Computed values

Task: estimate the LAK result for AtCu (F$\bar{4}$3m).
Answer: mean atomic volume 32.5 Å³ per atom

Q: What does PET-OMat-S (machine-learned potential) give for Ag$_{2}$In$_{2}$Mg$_{2}$Se$_{5}$Te (P1)?
A: The mean atomic volume is 29.4 Å³ per atom.

In the lab, InSb (F-43m) shows a volume of 33.98 Å³/atom (diffraction).
Q: What does LDA give for wurtzite indium(III) antimonide (P6$_{3}$mc)?
A: The mean atomic volume is 33.1 Å³ per atom.

Task: estimate the HSE06 result for Ca3Ga2As4 (C2/c).
Answer: mean atomic volume 24.4 Å³ per atom

Task: estimate the r2SCAN+rVV10 result for WF$_{3}$ (tungsten trifluoride) (C2/m).
Answer: mean atomic volume 11.6 Å³ per atom

Task: estimate the r2SCAN+D4 result for As$_{2}$MgO$_{6}$ (P$\bar{3}$1m).
Answer: mean atomic volume 9.8 Å³ per atom

Q: What does PBEsol give for GaZr$_{3}$ (Pm$\bar{3}$n)?
A: The mean atomic volume is 20.1 Å³ per atom.

Q: What does r2SCAN give for GaMg$_{6}$Zn (Pm$\bar{3}$)?
A: The mean atomic volume is 20.1 Å³ per atom.

Q: What does r2SCAN give for TiRu5 (Cmmm)?
A: The mean atomic volume is 14.0 Å³ per atom.

Task: estimate the TM result for BiInMg (F$\bar{4}$3m).
Answer: mean atomic volume 28.3 Å³ per atom

Q: What does GAM give for Ni$_{3}$O$_{4}$ (Cmmm) (remark: not the ground state; doubtful)?
A: The mean atomic volume is 10.2 Å³ per atom.

Task: estimate the LDA result for ordered BaMg$_{1.5}$Zn$_{0.5}$ (R$\bar{3}$m).
Answer: mean atomic volume 28.8 Å³ per atom

Q: What does PBEsol give for AgCuGePbS$_{3}$Se (P1)?
A: The mean atomic volume is 22.0 Å³ per atom.

Task: estimate the LDA result for AlMg$_{6}$Zn (Pm$\bar{3}$).
Answer: mean atomic volume 19.4 Å³ per atom

Task: estimate the r2SCAN result for Ba6MgZnO8 (R32).
Answer: mean atomic volume 18.8 Å³ per atom

Q: What does r2SCAN give for Mg2CdZnSe4 (Cm)?
A: The mean atomic volume is 26.0 Å³ per atom.

Task: estimate the Stillinger-Weber (force field) result for Cd$_{3}$STe$_{4}$Zn$_{2}$ (Cm) (-1.2% biaxial strain parallel to (010)).
Answer: mean atomic volume 29.3 Å³ per atom

Q: What does PBEsol give for Cl$_{3}$HRb$_{4}$ (Cmmm) (at 8 gigapascals)?
A: The mean atomic volume is 25.3 Å³ per atom.

Q: What does LDA give for IrPtAg2Cu6 (Pm)?
A: The mean atomic volume is 12.8 Å³ per atom.

Task: estimate the PBEsol result for CdNi$_{6}$Ti (P4/mmm).
Answer: mean atomic volume 11.8 Å³ per atom

Task: estimate the PBEsol result for In$_{3}$LaSc$_{2}$Te$_{6}$ (Cm).
Answer: mean atomic volume 31.4 Å³ per atom

Task: estimate the optB86b-vdW result for ordered Sr$_{0.5}$Ca$_{0.5}$F (R$\bar{3}$m).
Answer: mean atomic volume 23.0 Å³ per atom

Task: estimate the HSE06 result for Co$_{2}$RhTi$_{3}$ (P4/mmm) (remark: doubtful).
Answer: mean atomic volume 14.0 Å³ per atom

Q: What does r2SCAN give for Al$_{6}$NbPt$_{4}$Ta (I4/mmm)?
A: The mean atomic volume is 15.3 Å³ per atom.

Task: estimate the r2SCAN+SOC result for C$_{3}$Ta$_{2}$Ti (C2/m).
Answer: mean atomic volume 10.8 Å³ per atom

When SiO2 (C2221) is measured, the volume is 15.08 Å³/atom (diffraction).
Q: What does PET-MAD-S 1.6 (machine-learned potential) give for SiO$_{2}$ (silicon dioxide) (C222$_{1}$)?
A: The mean atomic volume is 14.8 Å³ per atom.

Task: estimate the vdW-DF-C09 result for Cu$_{3}$Pt$_{2}$ (R$\bar{3}$m) (+2.4% biaxial strain parallel to (0001)).
Answer: mean atomic volume 13.5 Å³ per atom

Experimentally, Ga2La (P6/mmm) has a volume of 23.79 Å³/atom (diffraction).
Task: estimate the r2SCAN result for Ga$_{2}$La (Fd$\bar{3}$m).
Answer: mean atomic volume 21.6 Å³ per atom

Q: What does rVV10 give for HfSSe$_{5}$Sn$_{2}$ (P3m1)?
A: The mean atomic volume is 26.1 Å³ per atom.

Q: What does PET-MAD-S 1.6 (machine-learned potential) give for Nb$_{2}$Si$_{2}$Ti (P4/mbm)?
A: The mean atomic volume is 15.6 Å³ per atom.

Q: What does PET-OMat-S (machine-learned potential) give for phenacite-type germanium(IV) nitride?
A: The mean atomic volume is 12.7 Å³ per atom.

Q: What does HISS+SOC give for Ir$_{2}$MgSn$_{2}$ (P$\bar{3}$m1) (+0.75% biaxial strain parallel to (11$\bar{2}$0))?
A: The mean atomic volume is 18.5 Å³ per atom.